{"compound": "Ga3AlO6", "space_group": "Cm", "method": "PBE", "me* [mₑ]": 0.28}
{"compound": "ZrMnAu", "space_group": "#12", "system": "biaxially strained by -3% in the (010) plane", "method": "PBE", "density of electronic states g(E) within roughly 0.2 eV on either side of the Fermi level [states/eV per atom]": 0.909, "degree of spin polarisation around EF [%]": -4.17, "maximum site-projected spin moment [μ_B]": 3.179}
{"compound": "GeSnO3", "space_group": "#221", "method": "PBE", "Hill-averaged shear modulus GH [GPa]": 71.78, "Hill-averaged Young's modulus [GPa]": 186.2, "C11 [GPa]": 282.6, "C12 [GPa]": 87.92, "C44 [GPa]": 58.44}
{"compound": "Ta2Co12P7", "space_group": "#174", "method": "WC", "net spin moment [Bohr magnetons per atom]": 0.11}
{"compound": "Zr2S2SeTe", "space_group": "P3m1", "method": "optB88-vdW", "cell volume per atom [Å^3/atom]": 25.5}
{"compound": "TiNbAlC", "space_group": "#164", "system": "uniaxially strained by +3.6% along [0001]", "method": "r2SCAN", "⟨ε⊥⟩ [%]": -0.658}
{"compound": "SiO2", "space_group": "Ima2", "system": "+2.25% biaxial strain in the (100) plane", "method": "PBEsol", "me* [mₑ]": 0.61, "lab value": "SiO2 (amorphous): electron mass = 0.5 m_e (film, tunnelling effective mass, thermally grown thin oxide, Fowler-Nordheim tunnelling)"}
{"compound": "Sb3B5N8", "space_group": "#156", "system": "cell parameters taken from Al3B5N8", "method": "r2SCAN+D3(BJ)", "density of electronic states g(E) within roughly 0.4 eV on either side of the Fermi level [states/eV per atom]": 0.090}
{"compound": "CuF2", "system": "2D sheet", "method": "PBE", "mh* (harmonic average over directions) [mₑ]": 1.861, "maximum site-projected spin moment [μ_B]": 0.709}
{"compound": "CdAlS2Cl", "space_group": "#10", "method": "LDA", "compression modulus [GPa]": 51}
{"compound": "W2SSe3", "space_group": "#156", "system": "uniaxially strained by -0.5% along [1-100]", "method": "PBE+D3(BJ)", "a-axis lattice constant [Å]": 3.232, "c lattice constant [Å]": 12.62, "density ρ [g/cm³]": 9.230, "average nearest-neighbour interatomic distance [Å]": 2.489, "d_min(W–first shell) [Å]": 2.415, "maximum distance from W to its first-shell neighbors [Å]": 2.536}
{"compound": "MnCrO2", "space_group": "#141", "method": "AM05", "net spin moment [Bohr magnetons per atom]": 2.12}
{"compound": "GeBrI", "system": "sheet, +1.5% biaxial strain in its plane", "method": "PET-OMat-S (machine-learned potential)", "E_strained − E_unstrained [meV per atom]": 2.041, "mean normal membrane stress (tension positive) [N/m]": 0.414}
{"compound": "zinc-blende CdS", "space_group": "F-43m", "system": "+2% biaxial strain in the (001) plane", "method": "PBE", "E_strained − E_unstrained [meV per atom]": 2.958, "mean biaxial stress (tension positive) [GPa]": 0.902}
{"compound": "InGaPAs", "space_group": "#31", "method": "PBE0@PBE", "computed bandgap energy [eV]": 1.56}
{"compound": "Ga4N3Cl3", "system": "2D sheet, +2% uniaxial strain along the shortest lattice vector", "method": "PBE+D3(BJ)", "remark": "doubtful", "ionization energy [eV]": 6.59}
{"compound": "Ba2AsTaO6", "space_group": "#225", "method": "MACE-MPA-0 (machine-learned potential)", "wavenumber of the lowest-lying optical phonon at the Brillouin zone centre (negative if imaginary) [cm⁻¹]": -192.4}
{"compound": "In5GaN6", "space_group": "P3m1", "system": "-1% uniaxial strain along [0001]", "method": "PET-MAD-S 1.6 (machine-learned potential)", "cell volume per atom [Å^3/atom]": 14.8}
{"compound": "Li3Ni3TeO8", "space_group": "#166", "system": "under biaxial strain of -2.4% in the (0001) plane, other dimensions fixed", "method": "SevenNet-0 (machine-learned potential)", "E_strained − E_unstrained [meV per atom]": 9.118, "mean biaxial stress (tension positive) [GPa]": -6.357}
{"compound": "Ru11Mo", "space_group": "#25", "system": "uniaxially strained by +1% along [100]", "method": "PBE", "cell volume per atom [Å^3/atom]": 14.0}
{"compound": "layered hexagonal AlN", "system": "under biaxial strain of +1.5% in the (10-10) plane, other dimensions fixed", "method": "PBE", "computed bandgap energy [eV]": 3.01, "lab value": "unstrained AlN (wurtzite, P63mc): band gap = 6.0 eV (300 K)"}
{"compound": "BiNbO4", "space_group": "P-4m2", "method": "PBEsol", "wavenumber of the lowest-lying optical phonon at the Brillouin zone centre (negative if imaginary) [cm⁻¹]": -200.8}
{"compound": "SrBaZr2O6", "space_group": "P4/mmm", "method": "PBE", "E_form [eV atom⁻¹]": -3.28}
{"compound": "zinc blende AlAs", "space_group": "#216", "system": "3 GPa", "method": "PET-MAD-S 1.6 (machine-learned potential)", "cell volume per atom [Å^3/atom]": 22.0, "lab value": "AlAs (F-43m) at ambient pressure: volume = 22.67 Å³/atom (diffraction)"}